Compound  Space group  System  Method  Result  experiment
Hf2CdB3  P-3m1  -  r²SCAN  mean atomic volume 12.8 Å³/atom  -
tetragonal Ba2YCu3O6  P4/mmm  -  r²SCAN  mean atomic volume 14.7 Å³/atom  volume 14.75 Å³/atom (diffraction)
SrCd2Te2O7  C2  -  r²SCAN  rigidity modulus 28 GPa; elastic modulus (E) 72 GPa  -
sodium alanate  P2_1/c  -  r²SCAN  magnetic moment 0.00 Bohr magnetons per atom  -
IrO(NO3)2  P4_1  -  r2SCAN+rVV10  site magnetic moment (max.) 0.25 Bohr magnetons; saturation magnetic polarisation Js 0.00 T; energy of the lowest non-ferromagnetic order relative to the ferromagnetic state -22 meV per magnetic atom  -
InGaSnGe2Te  Pmma  (010) surface  r2SCAN+rVV10  E_surf 0.72 J/m2  -
MnSO4  Cmcm  -  r2SCAN+U  bulk modulus 68 GPa  -
Nb6Mn6Ge4BAs  P-62m  double counting: fixed, bands: r2scan, kelvin: 600  r2SCAN+DMFT at 600 K with a fixed double counting, paramagnetic  band gap of the paramagnetic state from DMFT 0.0 eV; max. long-lived local moment mz (DMFT, PM phase) 0.89 Bohr magnetons; largest single-axis instantaneous local moment from dynamical mean-field theory 2.21 Bohr magnetons  -